Calculated properties

Compound; Space group; System; Method; Remark; Result; experimental value
triclinic nickel molybdate (NiMoO4); P-1; -; r²SCAN+U+rVV10; -; computed bandgap 2.78 eV; NiMoO4 (C2/m): optical gap = 2.81 eV (powder, UV-Vis diffuse reflectance)
triclinic Lu6Nb3C8; P1; -; r2SCAN; -; computed bandgap 0.00 eV; -
Tl2InAlP4; I-4; (100) surface; r²SCAN+rVV10; -; surface energy σ 0.74 J/m²; -
triclinic Cu16CdGa15Se16S15At; P1; -; r²SCANh; -; computed bandgap 1.50 eV; -
BaTiGe3O9; P-6c2; -; HSE06; -; computed bandgap 4.99 eV; -
rhombohedral Ca2Ge3O8; R-3c; -; r2SCAN; -; mean atomic volume 11.8 Å³ per atom; -
orthorhombic LaY2CoNiZnSi5S; Pmmn; -; r2SCAN; -; bulk modulus K 108 GPa; -
tetragonal InAlSb2; I-42d; H interstitial; the study of a defect in HSE06 (with r²SCAN's lattice and size correction); -; "EC − ED (HSE06) 0.50 eV; EA − E_VBM of the defect (HSE06) 0.72 eV; depth of the deepest CTL from the closest band edge (HSE06 hybrid functional) 0.50 eV; formation energy of interstitial H⁺ at the valence band maximum (HSE06, relative to H2 gas) 1.26 eV"; -
NaSc6N2; P-3m1; -; r2SCAN; -; "crystallographic density Dx 3.05 g/cm3; energy relative to the most stable decomposition products 47 meV atom⁻¹; cohesive energy of the solid 4.80 eV atom⁻¹; density of states at the Fermi level 0.45 per eV per atom"; -
MgCrO4; Cmcm; -; HSE06; -; mean atomic volume 12.2 Å³ per atom; volume = 11.78 Å³/atom (diffraction)
rhombohedral La2AlRhO6; R-3; -; r2SCAN; -; "modulus of rigidity 77 GPa; Young's modulus 204 GPa"; -
triclinic Sr16Bi8Sc6InRhO48; P-1; -; r²SCANh; -; formation enthalpy -2.51 eV atom⁻¹; -
orthorhombic Ra2OsO6; Pnnm; -; r2SCAN; -; "degree of elongation of the equilibrium particle shape 1.08; flatness of the equilibrium crystal habit 1.35; surface area fraction of the dominant form on the equilibrium crystal shape 36 %; average surface energy γ_avg of the Wulff particle 0.52 J/m²; nanoparticle formation energy (size 5 nm) -1.985 eV atom⁻¹; Wadell sphericity of the Wulff polyhedron 0.91"; -
La2IrTa3O12; P21; (130) surface; r2SCAN; may be polar; surface energy σ 1.33 J/m²; -
tetragonal LiTaWO6; P4_2nm; -; r2SCAN; -; total magnetic moment per atom 0.00 μ_B/atom; -
orthorhombic YbCoGe2; Cmcm; -; r2SCAN; -; total magnetic moment per atom 0.00 μ_B/atom; -
BaSrTeSe; R3m; -; HSE06; -; computed bandgap 2.42 eV; -
tetragonal Rh2InAl; P4/mmm; -; r2SCAN; -; formation enthalpy -0.82 eV atom⁻¹; -
pyrochlore Y2V2O7; -; -; r2SCAN; -; formation enthalpy -3.25 eV atom⁻¹; -
cubic Ag2ZnBr2Cl2; F-43m; -; r2SCAN; -; total magnetic moment per atom 0.00 μ_B/atom; -
trigonal Ca6Sb(BO3)2As; P-3m1; -; r2SCAN; -; mean atomic volume 17.5 Å³ per atom; -
orthorhombic NbNiP; Pnma; neutral missing Ni atom; r2SCAN; -; vacancy-induced Δμ_tot 0.00 Bohr magnetons; -
trigonal copper(I) phosphate (Cu3PO4); P-3m1; -; HSE06; -; computed direct band gap 2.46 eV; -
trigonal Ba14Ag14Sb13N; P3; -; HSEsol; -; total magnetic moment per atom 0.00 μ_B/atom; -